Calculated properties

Zr3Co in Cmcm; PBEsol; average volume per atom: 19.0 Å^3/atom; vs measured: volume = 19.83 Å³/atom (diffraction)